Computed values

Compound	Space group	System	Functional	Mean atomic volume [Å3/atom]	experiment
Hf₂TiSe₆	#164	+0.8% equibiaxial strain in (11-20)	PBE+D3(BJ)	23.3	-
RuNiAl₂	#123	+1.2% uniaxial strain parallel to [001]	DFT (PBE)	13.0	-
CuV₂S₄	#227	-	DFT (PBEsol)	16.3	-
C15 ZrV₂	#227	+1.2% equibiaxial strain in (001)	AM05	16.1	unstrained ZrV2 (Fd-3m): volume = 17.01 Å³/atom (diffraction)
Ca₃Ni₈Al₄	#186	-	DFT (PBE)	15.5	-
Ag₂HgGe	#216	-	PET-MAD-S 1.6 (machine-learned potential)	19.3	-
SrPbTi2O6	I4mm	-	DFT (PBEsol)	12.1	-
rock-salt GaAs	Fm-3m	-	PET-MAD-S 1.6 (machine-learned potential)	18.9	GaAs (F-43m): volume = 22.59 Å³/atom (diffraction)